DFT (PBEsol) gives wurtzite indium phosphide (space group P6$_{3}$mc) (-3% biaxial strain in the (11-20) plane, other dimensions held) an electron effective mass m* of 0.08 mₑ. In experiments on InP (P63mc), the electron mass is 0.078 m_e (nanostructure, along c, magneto-photoluminescence up to 29 T).
HSE06@PBE gives ordered Mg$_{0.5}$Zn$_{0.5}$HfO$_{3}$ (space group R3) (on the lattice of MgZnGe2O6) a calculated smallest direct gap of 6.656 eV.
DFT (PBEsol) predicts that WHf$_{4}$Si$_{5}$ (space group R$\bar{3}$m) (remark: doubtful) has an electronic density of states near the Fermi level (within about 0.2 eV) of 0.296 states/eV per atom.
DFT (PBEsol) predicts that pyrochlore Mn$_{2}$Lu$_{2}$O$_{7}$ has an electron effective mass m* of 0.68 mₑ.
DFT (PBE) gives Ruddlesden-Popper strontium orthotitanate (at 10 GPa) an atomic volume of 13.1 Å^3/atom. Experiment gives Sr2TiO4 (I4/mmm) at ambient pressure a volume of 13.58 Å³/atom (diffraction).
SevenNet-0 (machine-learned potential) predicts that ScTaO4 (space group Cmc21) has a wavenumber of the lowest-lying optical phonon at the Brillouin zone centre (negative if imaginary) of 69.34 1/cm.
DFT (PBEsol) gives ordered Mg$_{0.5}$Zn$_{0.5}$O (space group Fmm2) an atomic volume of 11.9 Å^3/atom.
DFT (PBE) gives yttrium oxytelluride (space group I4/mmm) (+2% biaxial strain in the (001) plane, other dimensions held) a hole effective mass m$_{h}$* harmonically averaged over directions of 0.433 mₑ.
rev-vdW-DF2 gives PbSi$_{4}$C$_{4}$Sn (space group P3m1) (+0.8% biaxial strain in the (0001) plane) an a-axis lattice constant of 3.225 Å, a unit-cell edge length c of 16.82 Å, a D$_{calc}$ of 5.329 g/cm³, a mean nearest-neighbor separation of 2.005 Å, a min. Sn–1NN distance of 2.090 Å and a d$_{max}$ from Sn to its first coordination shell of 2.217 Å.
r2SCAN meta-GGA predicts that RuDySi (space group Pnma) has a magnetic moment per atom of 1.73 μB/atom.
PBE+D3(BJ) predicts that SbB5P6 (space group Cm) has an electronic density of states near the Fermi level (within about 0.4 eV) of 0.155 states/eV per atom.
r2SCAN meta-GGA gives Ca$_{2}$Si$_{2}$AsP$_{2}$Br$_{3}$ (space group Cm) a calculated smallest direct gap of 0.188 eV.
MACE-MPA-0+D3(BJ) (machine-learned potential) predicts that wurtzite cadmium selenide has a wavenumber of the lowest-lying optical phonon at the Brillouin zone centre (negative if imaginary) of 29.56 1/cm.
rev-vdW-DF2 gives Mg$_{3}$GeO$_{4}$ (space group Cm) an atomic volume of 10.9 Å^3/atom.
DFT (PBE) gives Fe4Ni (space group C2/m) (+3% biaxial strain in the (100) plane) a magnetic moment per atom of 2.21 μB/atom. Measurements on unstrained Fe0.8Ni0.2 (alloy) find a saturation moment per atom of 2.22 μB.
DFT (PBEsol) gives a two-dimensional crystal of ordered MoS$_{0.5}$Se$_{1.5}$ (remark: doubtful) an E$_{vac}$ − E$_{CBM}$ of 3.73 eV.
PET-MAD-S 1.6+D3(BJ) (machine-learned potential) predicts that ordered W$_{0.25}$Mo$_{0.75}$S$_{0.75}$Se$_{1.25}$ (space group P3m1) (+3% biaxial strain in the (0001) plane) has a strain energy per atom of 23.45 meV atom⁻¹ and a mean biaxial stress (tension positive) of 6.106 GPa.
PET-OMat-S (machine-learned potential) predicts that InAu$_{2}$ (space group P6$_{3}$/mmc) has a formation enthalpy of -0.10 eV per atom.
DFT (PBEsol) predicts that SmAuSn (space group P63mc) has a magnetic moment per atom of 1.86 μB/atom.
DFT (PBE) gives Hf$_{2}$Ta$_{2}$CN$_{3}$ (space group P$\bar{6}$m2) a formation enthalpy of -1.16 eV per atom.
HSEsol gives VTiNb$_{2}$Se$_{8}$ (space group C2/m) a magnetic moment per atom of 0.21 μB/atom.
r²SCAN+D3(BJ) gives antimony trioxide (space group Fd$\bar{3}$m) (+1% biaxial strain in the (001) plane) (remark: doubtful) a hole effective mass m$_{h}$* harmonically averaged over directions of 2.035 mₑ.
PET-OMat-S (machine-learned potential) gives a sheet of TaS2 a mean in-plane stiffness (2D Young's modulus) of 87.42 N/m.
HSEsol gives SnGe$_{2}$Se$_{3}$ (space group Cm) (+3% shear strain between [001] and [010]) a calculated smallest direct gap of 0.439 eV.
rev-vdW-DF2 gives Ti$_{2}$Hf$_{2}$CN$_{3}$ (space group R$\bar{3}$m) (remark: doubtful: it includes the strain energy of another functional's geometry) a formation enthalpy of -1.80 eV per atom.
r2SCAN meta-GGA gives a sheet of BiSbSeTe2 (-3% uniaxial strain along a shortest lattice vector) an E$_{vac}$ − E$_{CBM}$ of 4.15 eV.
rigid-ion Morse (force field) gives ordered Mg$_{0.75}$Zn$_{0.25}$O (space group Cmmm) (-2.4% uniaxial strain along [010], other dimensions held) a wavenumber of the lowest-lying optical phonon at the Brillouin zone centre (negative if imaginary) of 170.3 1/cm.
HSE06 hybrid DFT predicts that ScBi2FeO6 (space group R3) (+1% biaxial strain in the (0001) plane) has a maximum atom-resolved spin moment of 4.202 μB.
DFT (PBE) gives Ge3As4 (space group I-43d) (-1.6% biaxial strain in the (001) plane) a calculated band gap of 0.00 eV.
DFT (PBEsol) gives MnInCl$_{3}$ (space group R3m) (remark: not the ground state) an atomic volume of 24.5 Å^3/atom.
DFT (PBE) predicts that MnMg$_{4}$O$_{5}$ (space group R$\bar{3}$m) (-1.6% uniaxial strain along [0001]) has a magnetic moment per atom of 0.50 μB/atom.
r2SCAN meta-GGA gives TiMnLiO$_{4}$ (space group C2/c) a calculated E$_{CBM}$ − E$_{VBM}$ over the mesh k-points only (may exceed the true E$_{g}$, taken as 0 if below 0.1 eV) of 1.01 eV.